{"formula": "MnGeO4", "sg": "Cmmm", "xc": "DFT-LDA", "remark": "not the ground state", "enthalpy of formation [eV atom⁻¹]": -2.02}
{"formula": "Mo2SSe3", "sg": "P3m1", "case": "+1% biaxial strain in the (0001) plane", "xc": "r2SCAN+D3(BJ)", "average electron effective mass [m₀]": 0.66}
{"formula": "ordered Ga0.5Al0.5As0.5Sb0.5", "sg": "Pmm2", "case": "(001) plane strained biaxially by -1%", "xc": "SevenNet-0+D3(BJ) (machine-learned potential)", "remark": "without LO-TO splitting", "maximum zone-center phonon frequency (no LO-TO splitting) [cm⁻¹]": 316}
{"formula": "Cu3Au-type Ni3Mn", "case": "(111) plane strained biaxially by -0.5%", "xc": "r2SCAN meta-GGA", "magnetic moment [μB/atom]": 1.37, "measured": "unstrained Ni3Mn (Pm-3m): saturation moment per atom = 1.015 μB (ordered, annealed 3 weeks at 470 C, extrapolated to infinite field and 0 K, specific magnetization)"}
{"formula": "CSi7", "sg": "I-42m", "xc": "GGA-PBE", "average electron effective mass [m₀]": 0.29}
{"formula": "Pb3C2Ge", "sg": "P3m1", "xc": "PET-OMat-S (machine-learned potential)", "B0 [GPa]": 53}
{"formula": "Eu3GeSi", "sg": "Cmmm", "xc": "PBE+U", "max. atomic spin moment ms [Bohr magnetons]": 6.840}
{"formula": "AlScLa2Se6", "sg": "P4/mmm", "xc": "HSE06 hybrid DFT", "computed band gap [eV]": 0.96}
{"formula": "NiPS3", "case": "two-dimensional crystal, in-plane strain: +1.5%, biaxial", "xc": "DFT-LDA", "remark": "doubtful", "average nearest-neighbor distance ⟨dNN⟩ [Å]": 2.108, "vertical distance between the top and bottom atoms [Å]": 2.826, "shortest Ni–neighbor distance in the first coordination shell [Å]": 2.340, "longest Ni–neighbour distance in the first coordination sphere [Å]": 2.340}
{"formula": "Li2InSb", "sg": "P4/mmm", "case": "+2.4% biaxial strain in the (001) plane", "xc": "PET-OMat-S (machine-learned potential)", "remark": "doubtful: it relaxed to a cell whose proportions differ from the given one's by over 8%", "atomic volume [Å3/atom]": 20.5}
{"formula": "NbP", "sg": "I4_1md", "xc": "GGA-PBEsol", "isotropic shear modulus μ (Hill approximation) [GPa]": 113.2, "Young's modulus (Voigt–Reuss–Hill average) [GPa]": 286.6, "C11 [GPa]": 347.6, "C12 [GPa]": 169.7, "C13 [GPa]": 133.5, "C33 [GPa]": 282.4, "measured": "C11 = 350 GPa (tetragonal non-centrosymmetric, single crystal, 77 K, ultrasound pulse-echo), C33 = 270 GPa (tetragonal non-centrosymmetric, single crystal, 77 K, ultrasound pulse-echo)"}
{"formula": "CdZn2O3", "sg": "P3m1", "case": "on the lattice of MgZn2O3", "xc": "GGA-PBE", "average nearest-neighbor distance ⟨dNN⟩ [Å]": 1.959, "mean distance between the cadmium site and the 4 closest atoms [Å]": 2.119}
{"formula": "HfZr2VN2", "sg": "Amm2", "xc": "GGA-PBEsol", "atomic volume [Å3/atom]": 14.2}
{"formula": "GaZnYO4", "sg": "R3m", "case": "+1.6% (10-10) biaxial strain, out-of-plane dimension fixed", "xc": "GGA-PBEsol", "computed Eg (direct) [eV]": 2.338}
{"formula": "ordered Ge0.25Si0.75O2", "sg": "C2", "xc": "DFT-LDA", "average electron effective mass [m₀]": 0.60}
{"formula": "rhombohedral KNbO3", "sg": "R3m", "xc": "GGA-PBE", "atomic volume [Å3/atom]": 13.4, "measured": "KNbO3 (P4mm): volume = 12.98 Å³/atom (diffraction)"}